Simulation summary

Br4F2Rb2V (101) in I4/mmm, 11.6-Å-thick slab
functional: PBEsol
highest spin moment of any atom: 0.930 Bohr magnetons

ferroelectric lithium metatantalate, substitutional Nb on the Li site, 1 out of 8
functional: B3LYP
calculated widest gap in the density of states around E_F: 3.209 eV
calculated gap between the highest occupied and lowest unoccupied levels: 1.538 eV
M_tot per cell: 2 Bohr magnetons
highest spin moment of any atom: 0.884 Bohr magnetons
experimental value: undoped LiTaO3 (R3c): band gap = 4.7 eV

Ca2LaIr in Pnma, (010) surface, 14.4 Å film
functional: PBEsol
surface energy: 0.62 J/m²

CoGeV (010) in Pnma, 3.6-Å-thick slab
functional: CHGNet 0.3.0 (machine-learned potential)
surface energy: 1.19 J/m²

FeMn2 (100) in C2/m, 4.3-Å-thick slab
functional: PBEsol
work function: 4.54 eV

GaInSe2 in Pmm2, substitutional Pb on the Ga site (site 2 of 2), 1 out of 8
functional: r²SCAN+D3(BJ)
remark: doubtful
M_tot per cell: 0.333 Bohr magnetons
highest spin moment of any atom: 0.058 Bohr magnetons

PtRh2Ru (100) in I4/mmm, 5.7-Å-thick slab
functional: PBEsol
surface energy: 2.86 J/m²

Ca2MgSr2 (110) in I4/mmm, 8.8-Å-thick slab
functional: optB88-vdW
remark: doubtful: it includes the strain energy of another functional's geometry
surface energy: 0.48 J/m²

VWGeSi3 in Amm2, neutral Ge vacancy, 36-atom cell
functional: r2SCAN
mean outward displacement of first-shell atoms from the defect site: -0.035 Å
largest host-atom relaxation distance: 0.147 Å

Mo3Ta2 in I4/mmm, neutral Mo-on-Ta antisite defect, 25 atoms/cell
functional: SOGGA
DOS near E_F (about ±0.4 eV): 0.521 states/eV per atom

Ba2O3Pd in Immm
functional: MACE-MPA-0 (machine-learned potential)
atomic volume: 18.2 Å3/atom
experimental value: volume = 17.39 Å³/atom (diffraction)

AuCu3Pd in Cm
functional: r2SCAN
formation energy: -0.09 eV/atom

zinc tungsten oxide (ZnWO4) in P2/c, substitutional As on the W site, 1 out of 4
functional: LDA
M_tot per cell: 0.999 Bohr magnetons
highest spin moment of any atom: 0.211 Bohr magnetons

Au8Al in C2/m, neutral Au vacancy (site 3 of 3), 27-atom cell, Au-rich
functional: r2SCAN
remark: doubtful: the cells may differ in a second way, such as a distortion that only some of them made, so their differences needn't come from the stated change
ΔE_f: 0.05 eV

CdCu2S4Si in Pmn2_1, substitutional Nb on the Cd site, 1 out of 4
functional: r2SCAN
calculated widest gap in the density of states around E_F: 0.794 eV
calculated gap between the highest occupied and lowest unoccupied levels: 0.399 eV
experimental value: undoped CdCu2S4Si (orthorhombic, Pmn21): band gap = 2.45 eV

YGaSe2 in R-3m
functional: WC
directionally averaged hole effective mass (harmonic mean): 0.209 mₑ

AuMgY4Zn2 in R-3m, neutral Y-on-Mg antisite defect, 32-atom supercell, elemental reference states
functional: HSE06
remark: doubtful: it includes the strain energy of another functional's geometry
ΔE_f: 1.40 eV

Cu2Ga2S3Te in C2, substitutional Hg on the Ga site, 1 out of 8
functional: r²SCAN+rVV10
calculated widest gap in the density of states around E_F: 0.881 eV
calculated gap between the highest occupied and lowest unoccupied levels: 0.000 eV

In4P3Sb in P1, substitutional Te on the Sb site, 1 out of 4
functional: r2SCAN
a: 4.297 Å
b lattice parameter: 7.431 Å
c: 7.500 Å
mean distance between the dopant and its 4 nearest neighbours: 2.888 Å
relative change in volume per atom: 1.154 %

InGaSe3 in C2/m, neutral Se vacancy (2-fold site), 30-atom cell, from the pure elements
functional: HSE06+D3(BJ)
remark: doubtful: it includes the strain energy of another functional's geometry
ΔE_f: 2.64 eV

S2Sb6Se2Te5 in C2/m
functional: r²SCAN+D3(BJ)
calculated widest gap in the density of states around E_F: 0.395 eV
calculated gap between the highest occupied and lowest unoccupied levels: 0.395 eV

WReS4 in Cm
functional: MS-PBEl
DOS near E_F (about ±0.2 eV): 0.459 states/eV per atom

SrCa2Pt in Pnma, neutral Sr vacancy, 32-atom cell, from the pure elements
functional: SevenNet-l3i5 (machine-learned potential)
ΔE_f: 1.07 eV

AgMg7Pd2 (11-20) in P3m1, 9.2-Å-thick slab
functional: PBEsol
surface energy: 0.73 J/m²

Br3SnTl in Cmcm, substitutional S on the Br site (4-fold site), 1 out of 18
functional: HSE06
calculated widest gap in the density of states around E_F: 1.482 eV
calculated gap between the highest occupied and lowest unoccupied levels: 0.000 eV

NbTi5C6 in P-3m1, neutral C vacancy (site 1 of 3), 48-atom cell
functional: r²SCAN+D3(BJ)
DOS near E_F (about ±0.4 eV): 0.240 states/eV per atom

CuPN2 in I-42d, B substituting for P, 1 in 8
functional: r2SCAN
energy of substitution: 0.01 eV

IrZr3 (100) in I-42m, 13.3-Å-thick slab
functional: PBEsol
surface energy: 2.09 J/m²

CrS3Sc in R-3, neutral Sc-on-Cr antisite defect, 30 atoms/cell
functional: PBEsol+DMFT
maximum dynamically screened moment of a d shell in the paramagnetic state: 3.085 Bohr magnetons
largest instantaneous d-shell moment m_inst: 3.299 Bohr magnetons

AuLaYZn in P4mm
functional: PET-MAD-S 1.6 (machine-learned potential)
lowest zone-center optical phonon frequency (negative if imaginary): 65.70 1/cm

Fe2Co3PtNi2 in Cmmm
functional: PET-OMat-S (machine-learned potential)
atomic volume: 11.7 Å3/atom

CoRuSi3V in R3m, neutral vanadium self-interstitial, 24-atom supercell, elemental reference states
functional: PBEsol
remark: doubtful: a reported test of magnetic order or of stability may not show what is said of it
ΔE_f: -1.88 eV